DFT (r2SCAN) gives Hf4ZnN3 (space group P6_3/mmc, hexagonal) a unit-cell edge length a of 3.208 Å and a c of 24.29 Å.
DFT (r2SCAN) gives Ni substituting for Pd (next to 4 Ag and 8 Pd) in Pd6AuAg (space group P4/mmm) (1 in 24) a unit-cell edge length a of 3.943 Å, a c of 7.919 Å, a doped-site bond distance d_avg, averaged over the 12 nearest neighbours of 2.754 Å and a ΔV/V (per-atom volumes) of -0.624 %.
DFT (r2SCAN) predicts that SrCa2Au (space group Pnma) has a unit-cell edge length a of 7.982 Å, a cell parameter along the b axis of 10.38 Å, a c of 6.898 Å, a calculated density of 4.241 g cm⁻³, a mean nearest-neighbour distance of 3.064 Å and a shortest interatomic distance of 3.040 Å.
DFT (r2SCAN) gives La2RuPt3P4 (space group P-4m2, tetragonal) a unit-cell edge length a of 4.256 Å and a c of 9.731 Å.
DFT (r2SCAN) predicts that HfZr2Au2NiAl3 (space group Amm2, orthorhombic) has a unit-cell edge length a of 4.036 Å, a cell parameter along the b axis of 11.57 Å, a c of 6.752 Å, a calculated density of 9.420 g cm⁻³, a mean nearest-neighbour distance of 2.618 Å and a mean Au–neighbor distance (9 nearest neighbors) of 2.794 Å.
DFT (r2SCAN) predicts that a S atom occupying a C lattice site in Hf3CP (space group Cmcm, orthorhombic) (1/6 substitution) has a unit-cell edge length a of 3.435 Å, a cell parameter along the b axis of 11.01 Å, a c of 8.583 Å, a doped-site bond distance d_avg, averaged over the 6 nearest neighbours of 2.433 Å and a ΔV/V (per-atom volumes) of 2.201 %.
DFT (r2SCAN) predicts that a Se atom occupying a S lattice site in Cu3AsS4 (space group P-43m, cubic) (1/16 substitution) has a unit-cell edge length a of 5.276 Å, a doped-site bond distance d_avg, averaged over the 4 nearest neighbours of 2.399 Å and a ΔV/V (per-atom volumes) of 1.104 %.
DFT (r2SCAN) predicts that a Bi atom occupying a Sb lattice site in Zr5GeSb3 (space group P6_3/mcm, hexagonal) (1/12 substitution) has a unit-cell edge length a of 8.683 Å, a c of 5.871 Å, a doped-site bond distance d_avg, averaged over the 13 nearest neighbours of 3.240 Å and a ΔV/V (per-atom volumes) of 0.441 %.
DFT (r2SCAN) predicts that Ag7In2Ga2Sn (space group Cmmm, orthorhombic) has a unit-cell edge length a of 5.791 Å, a cell parameter along the b axis of 6.232 Å and a c of 12.93 Å.
DFT (r2SCAN) predicts that Ni substituting for Fe in Y2FeZnC (space group P4/mmm) (1 in 6) has a unit-cell edge length a of 4.968 Å, a c of 3.627 Å, a doped-site bond distance d_avg, averaged over the 2 nearest neighbours of 1.833 Å and a ΔV/V (per-atom volumes) of 0.256 %.
DFT (r2SCAN) predicts that Ir2PdGa3 (space group P4/mmm, tetragonal) has a unit-cell edge length a of 2.915 Å, a c of 9.971 Å, a calculated density of 13.72 g cm⁻³, a mean nearest-neighbour distance of 2.631 Å and a shortest interatomic distance of 2.613 Å.
DFT (r2SCAN) predicts that As substituting for Al in B2 CoAl (space group Pm-3m) (25% As) has a unit-cell edge length a of 2.842 Å, a doped-site bond distance d_avg, averaged over the 8 nearest neighbours of 2.462 Å and a ΔV/V (per-atom volumes) of 2.271 %.
DFT (r2SCAN) predicts that a Cd atom occupying an Al lattice site (site 2 of 4) in ScIn3Al4N8 (space group P3m1, trigonal) (x_Cd = 25%) has a unit-cell edge length a of 3.351 Å, a c of 22.30 Å, a doped-site bond distance d_avg, averaged over the 4 nearest neighbours of 2.218 Å and a ΔV/V (per-atom volumes) of 5.765 %.
DFT (r2SCAN) gives a Ba atom occupying a K lattice site in KInP (space group C2/m, monoclinic) (1/12 substitution) a unit-cell edge length a of 10.94 Å, a cell parameter along the b axis of 4.327 Å, a c of 7.618 Å, a doped-site bond distance d_avg, averaged over the 4 nearest neighbours of 3.247 Å and a ΔV/V (per-atom volumes) of 1.092 %.
DFT (r2SCAN) predicts that CdZn7Te8 (space group P3m1) has a unit-cell edge length a of 4.346 Å and a c of 28.73 Å.
DFT (r2SCAN) gives Y2IrNi3As4 (space group P-4m2) a unit-cell edge length a of 4.168 Å and a c of 9.420 Å.
DFT-PBEsol predicts that Br substituting for S in UOS (space group P4/nmm) (1 in 8) has a unit-cell edge length a of 3.762 Å, a c of 6.694 Å, a doped-site bond distance d_avg, averaged over the 13 nearest neighbours of 3.072 Å and a ΔV/V (per-atom volumes) of 2.265 %.
DFT (r2SCAN) predicts that a Si atom occupying a Ga lattice site in LaRhPdGa2 (space group I-4m2, tetragonal) (1/10 substitution) has a unit-cell edge length a of 4.234 Å, a c of 10.59 Å, a doped-site bond distance d_avg, averaged over the 5 nearest neighbours of 2.453 Å and a ΔV/V (per-atom volumes) of -0.655 %.
DFT (r2SCAN) predicts that Te substituting for S (5-fold site) in MnSbS2Cl (space group Pnma) (1 in 16) (remark: not the ground state) has a unit-cell edge length a of 9.589 Å, a cell parameter along the b axis of 3.830 Å, a c of 12.53 Å, a doped-site bond distance d_avg, averaged over the 5 nearest neighbours of 2.956 Å and a ΔV/V (per-atom volumes) of 2.224 %.
DFT (r2SCAN) gives Ta2Nb3Ru5 (space group P2/m, monoclinic) a unit-cell edge length a of 6.927 Å, a cell parameter along the b axis of 3.072 Å and a c of 7.461 Å.
r2SCAN+D3(BJ) gives a Br atom occupying a Se lattice site (site 3 of 5) in NbMo3S3Se5 (space group Cm, monoclinic) (1/10 substitution) a unit-cell edge length a of 25.70 Å, a cell parameter along the b axis of 3.297 Å, a c of 5.707 Å, a doped-site bond distance d_avg, averaged over the 3 nearest neighbours of 2.588 Å and a ΔV/V (per-atom volumes) of -1.059 %.
DFT (r2SCAN) predicts that Bi substituting for Te (site 6 of 6) in Cd3Hg2ZnTe6 (space group P1) (1 in 18) has a unit-cell edge length a of 4.569 Å, a cell parameter along the b axis of 9.194 Å, a c of 10.29 Å, a doped-site bond distance d_avg, averaged over the 4 nearest neighbours of 2.793 Å and a ΔV/V (per-atom volumes) of 0.213 %.
In the lab, InGaSe2 (I4/mcm) shows a = 8.051, c = 6.317 Å (X-ray diffraction). DFT (r2SCAN) gives TlSe-type InGaSe2 a unit-cell edge length a of 8.232 Å and a c of 6.099 Å.
DFT (r2SCAN) gives In4Al2P3As3 (space group R3) a unit-cell edge length a of 7.143 Å and a c of 20.44 Å.